DFT results

D03 triiron silicide was studied in BEEF-vdW, where its volume equals 11.1 Å³/atom. In the lab, Fe3Si (Fm-3m) shows a volume of 11.24 Å³/atom (diffraction).

Within r2SCAN meta-GGA, FeSO4 (Pnma) is found to have a volume of 11.8 Å³/atom. In experiments on it, the volume is 11.81 Å³/atom (293 K, diffraction).

Within vdW-DF2, CeNi2Al3 intermetallic (P6/mmm) is found to have a volume of 17.2 Å³/atom.

Within r2SCAN0, alpha-molybdenum disilicide (I4/mmm) is found to have a volume of 13.1 Å³/atom. As measured, it has a volume of 13.42 Å³/atom (diffraction).

CdI2-type ferrous iodide was studied in PBE0, where its volume equals 36.3 Å³/atom.

the strontium calcium tungsten oxide Sr2CaWO6 (P2_1/c) was studied in r2SCAN+D3, where its volume equals 13.7 Å³/atom. Experimentally, it has a volume of 13.84 Å³/atom (293 K, diffraction).

Ge (germanium) was studied in vdW-DF-cx, where its volume equals 22.9 Å³/atom. As measured, Ge (Fd-3m) has a volume of 22.64 Å³/atom (298 K, diffraction).

Within B3LYP, Ta2AlC MAX phase (P6_3/mmc) is found to have a volume of 14.6 Å³/atom.

1T-vanadium diselenide was studied in rVV10, where its volume equals 20.9 Å³/atom.

C15 ScAl2 (Fd-3m) was studied in optB88-vdW, where its volume equals 18.1 Å³/atom.

pyrite-type silicon diarsenide was studied in DFT (PBEsol), where its volume equals 18.2 Å³/atom. In experiments on SiAs2 (Pa-3), the volume is 18.21 Å³/atom (diffraction).

Within BEEF-vdW, the cesium thulium zinc telluride CsTmZnTe3 (Cmcm) is found to have a volume of 37.7 Å³/atom. As measured, it has a volume of 34.86 Å³/atom (153 K, diffraction).